When fcc Au is calculated with PET-OMat-S (machine-learned potential), the volume per atom is 17.9 A^3/atom. When Au (Fm-3m) is measured, the volume is 16.96 Å³/atom (diffraction). We ran PBEsol on FeMnBa2O6 (P4/mmm) (ε_biax = +2% in the (001) plane) and found that its volume per atom is 12.0 A^3/atom. When Fe2TiZrH2 (Amm2) is calculated with MACE-MPA-0 (machine-learned potential), the volume per atom is 10.4 A^3/atom. We ran r2SCAN on CuZr (Cm) (+1% biaxial strain in the (001) plane) and found that its volume per atom is 17.5 A^3/atom. We ran SevenNet-l3i5 (machine-learned potential) on MnGeO4 (Cmmm) (remark: not the ground state) and found that its volume per atom is 9.9 A^3/atom. When LaOI (P4/nmm) is calculated with optB88-vdW, the volume per atom is 26.6 A^3/atom. When it is measured, the volume is 26.12 Å³/atom (diffraction). When TaNbO5 (Pm) is calculated with PBEsol, the volume per atom is 13.7 A^3/atom. We ran rVV10 on TaMoTe4 (P-6m2) and found that its volume per atom is 27.6 A^3/atom. When CrTlSe2O8 (C2/m) is calculated with PBE+U, the volume per atom is 16.4 A^3/atom. When CdSnSTe (R3m) is calculated with PET-OMat-S (machine-learned potential), the volume per atom is 27.2 A^3/atom. When AlTiAs2 (P-4m2) is calculated with SevenNet-l3i5 (machine-learned potential), the volume per atom is 24.3 A^3/atom. We ran PBEsol on RuNbO4 (Cmmm) (ε_biax = -1% in the (010) plane) and found that its volume per atom is 10.9 A^3/atom. When Cd2BaP2 (P-3m1) is calculated with PBEsol, the volume per atom is 24.7 A^3/atom. We ran PBE+U on MnMgBO4 (Ccc2) and found that its volume per atom is 12.2 A^3/atom. We ran CHGNet 0.3.0 (machine-learned potential) on Al5InN6 (Cm) (ε_biax = +2.4% in the (100) plane) and found that its volume per atom is 11.7 A^3/atom. We ran LDA on β-quartz SiO2 and found that its volume per atom is 13.6 A^3/atom. In the lab, it shows a volume of 13.23 Å³/atom (diffraction).